formula; symmetry; system; theory; remark; result; expt.
chalcopyrite AgInTe2; -; -; DFT (LDA); -; "shear modulus (Hill average) 15.06 GPa; Young's modulus (Hill average) 41.24 GPa; elastic constant C11 64.63 GPa; elastic constant C12 47.32 GPa; elastic constant C13 46.15 GPa; elastic constant C33 64.38 GPa"; -
MnRuP2(010) slab; No. 26; slab thickness = 12.2 Å; DFT-PBE; -; "mean distance to the nearest neighbour 2.255 Å; distance between the film's outermost nuclei 11.16 Å; shortest distance between two atoms 2.236 Å"; -
Co2SbAsS2(001) slab; No. 4; slab thickness = 11.5 Å; DFT-PBE; -; surface energy 0.8 J/m2; -
Al3P2As(100) slab; No. 44; slab thickness = 3.9 Å; DFT-HSE06; -; calculated band gap 3.0 eV; -
zinc-blende GaP; No. 216; neutral Ga(i) defect, 32-atom simulation cell, Ga-rich chemical potentials; DFT-PBE; doubtful: it includes the strain energy of another functional's geometry; formation energy 4.2 eV; -
Ir2Cu(101) slab; No. 140; slab thickness = 5.3 Å; DFT-PBEsol; -; work function 5.2 eV; -
ZrTiSi4; Amm2; neutral Zr-on-Ti antisite, 30-atom cell; DFT-PBEsol; -; density of states within about 0.4 eV of the Fermi level 0.276 states/eV per atom; -
TaVN2; P-6m2; (11-20) surface, 8.6 Å film; DFT-PBE; -; surface energy 2.9 J/m2; -
TiMoN2; No. 164; -; DFT-PBE; doubtful; density of states within about 0.2 eV of the Fermi level 0.262 states/eV per atom; -
Bi2Te2Se; -; 2D slab, -1% in-plane biaxial strain; DFT (LDA); -; ionization energy 5.5 eV; -
α-GeSe; -; 2D slab, layer count 1; DFT-HSE06; -; calculated smallest direct gap 1.520 eV; GeSe (Pnma): smallest direct gap = 1.52 eV (nanostructure, 4 layers, diffuse reflectance)
Mg4CaZnCl12; -; 2D slab; PBE+D3(BJ); doubtful: it includes the strain energy of another functional's geometry; energy of mixing from Mg2CaCl6 and Mg2ZnCl6 as such sheets 4.669 meV/atom; -
NbW2S5Se; No. 8; -; PBE+D3(BJ); -; volume 18 Å³/atom; -
CdSnP2; No. 160; Bi(Sn) defect, 1/7 substitution; MACE-MPA-0 (machine-learned potential); -; substitution energy 0.5 eV; -
MgCd2S3; Imm2; -; DFT-PBEsol; -; formation energy -0.9 eV/atom; -
NdMn2Si2; No. 139; Ca(Nd) defect, 1/5 substitution; DFT-PBEsol; -; "density of states within about 0.4 eV of the Fermi level 1.560 states/eV per atom; spin polarisation near the Fermi level 48.94 %; net spin moment of the cell 30.34 μB; largest spin moment on one atom 2.874 μB"; -
Sb2Te2S; -; 2D slab; DFT (LDA); -; electron affinity 4.5 eV; -
Sn2GeSi3N8; No. 6; neutral H(i) defect, 28 atoms/cell; DFT-r2SCAN; -; "net spin moment of the cell 1 μB; largest spin moment on one atom 0.156 μB"; -
InGaSb2; P3m1; (11-20) surface, 6.7 Å film; PBE+D3; -; electron affinity 4.3 eV; -
Ge3N4; No. 220; neutral Li(i) defect, 28-site supercell, all Δμ = 0 relative to the elemental phases; DFT-PBEsol; -; formation energy 2.4 eV; -
berndtite (SnS2); No. 164; 2D slab, 2 ML; PBE+D3(BJ); -; mean electron effective mass 0.39 m_e; -
BaSeO3(010) slab; No. 11; slab thickness = 5.6 Å; DFT-PBE; -; ionization energy 6.2 eV; -
diamond-cubic Ge(001) slab; No. 227; H-capped slab of thickness 5.8 Å; DFT-PBE; -; ionization energy 5.1 eV; -
Mg2ZnO3; No. 12; -; PET-OMAD-S (machine-learned potential); -; volume 9 Å³/atom; -